Calculated properties

r2SCAN meta-GGA predicts that Bi4S5Se (P21/m, monoclinic) (remark: doubtful) has a hole effective mass (harmonic mean over directions) of 0.940 m0.

DFT (PBEsol) predicts that 27R-silicon carbide ((0001) plane strained biaxially by -0.5%) has an out-of-plane strain normal to (0001) of 0.106 %.

DFT (PBEsol) gives CN5Ti6 (C2/m, monoclinic) ((001) plane strained biaxially by -1.5%) a DOS within ~0.4 eV of E_F of 0.368 states/eV per atom.

DFT (PBE) predicts that BiLi2NbO6 (R3, rhombohedral) has a conduction-band effective mass of 0.77 m0.

AM05 gives IrCo3 (R-3m) a magnetic moment of 1.39 μ_B/atom.

DFT (PBEsol) predicts that Fe6NbPb6 (P6/mmm, hexagonal) has a density ρ of 12.00 g/cm³, a mean nearest-neighbour (NN) spacing of 2.749 angstrom, an a-axis lattice constant of 5.397 angstrom, a c-axis length of 9.164 angstrom and a mean distance between the Pb site and its first-shell neighbors of 2.809 angstrom.

DFT (PBE) predicts that HfSnTe4 (P4/mmm, tetragonal) (under 1 GPa) has a DOS within ~0.2 eV of E_F of 0.612 states/eV per atom.

DFT (PBEsol) predicts that Fe2CoPt2Ru3 (Pmm2) (on the lattice of Fe2CoPt2Ni3) (remark: doubtful) has a magnetic moment of 0.67 μ_B/atom.

PET-OMat-S (machine-learned potential) gives Fe2Ni (Fm-3m, cubic) (remark: without LO-TO splitting) an ω_max(Γ) of 259 cm^-1.

DFT (PBE) predicts that Al4Co2MoW (Pmm2, orthorhombic) ((001) plane strained biaxially by +1%) (remark: not the ground state) has a DOS within ~0.2 eV of E_F of 0.828 states/eV per atom, a spin polarization around the Fermi energy of 4.51 %, a highest spin moment of any atom of 1.052 μ_B, an E(ε) − E(0) of 2.219 meV per atom and a ⟨σ_∥⟩ (tension positive) of 2.421 GPa.

PBE+D3(BJ) predicts that Cd2SSe (P3m1, trigonal) ((0001) plane strained biaxially by +2.25%) (remark: without LO-TO splitting) has an ω_max(Γ) of 255 cm^-1.

DFT (PBEsol) predicts that LaAlO3 (I4/mcm) has a structural energy difference relative to the Pm-3m form of -5.19 meV per atom.

DFT (PBE) gives CrHf5N6 (P4/mmm, tetragonal) a calculated band-gap energy of 0.00 eV.

PET-MAD-S 1.6 (machine-learned potential) gives Bi2O2S (bismuth oxysulfide) (I4/mmm, tetragonal) (cell parameters taken from Bi2O2Se) a second-order elastic constant C11 of 152.0 GPa, a second-order elastic constant C12 of 54.56 GPa, a second-order elastic constant C13 of 28.62 GPa, a second-order elastic constant C33 of 116.3 GPa and a second-order elastic constant C44 of -18.57 GPa.

HSE06@PBE gives SSeW (R3m, rhombohedral) a calculated band-gap energy of 1.26 eV. As measured, SSeW (R3m) has an optical gap of 1.84 eV (film, 1 layer, photoluminescence band centre).

DFT-LDA predicts that BiCl5Li2 (I4/m, tetragonal) has a calculated band-gap energy of 2.10 eV.

DFT-LDA gives Hf3O8Sn (P3m1, trigonal) ((0001) plane strained biaxially by -0.8%) an out-of-plane strain normal to (0001) of 1.104 %.

DFT (PBEsol) predicts that CdHgSeTe (R3m, rhombohedral) (-1% uniaxial deformation along [0001]) has a ⟨ε_⊥⟩ of 0.315 %.

DFT (PBEsol) gives SnO2 (stannic oxide) (P3121, trigonal) ((10-10) plane strained biaxially by -0.5%) an E(ε) − E(0) of 0.037 meV per atom and a ⟨σ_∥⟩ (tension positive) of -0.066 GPa.

rev-vdW-DF2 gives ReSe3TeW (P3m1, trigonal) (under 6 GPa) a DOS within ~0.2 eV of E_F of 0.584 states/eV per atom.

SevenNet-l3i5 (machine-learned potential) predicts that Co2Rh (P-3m1, trigonal) ((0001) plane strained biaxially by +1%) has an E(ε) − E(0) of 1.465 meV per atom and a ⟨σ_∥⟩ (tension positive) of 1.834 GPa.

DFT-LDA predicts that AlGaN2 (P3m1, trigonal) (17% unlike-species pairs, P3m1 ordering) has a calculated band-gap energy of 2.41 eV.

DFT-LDA gives HfTi3AlN3 (P-3m1) (+0.5% uniaxial strain along [0001]) a calculated band-gap energy of 0.00 eV.

DFT (PBE) predicts that Co2CuNb (P3m1, trigonal) has a DOS within ~0.2 eV of E_F of 0.892 states/eV per atom, a ⟨v_F⟩ of 3.132 10⁵ m/s, a spin polarization around the Fermi energy of -47.63 % and a highest spin moment of any atom of 1.698 μ_B.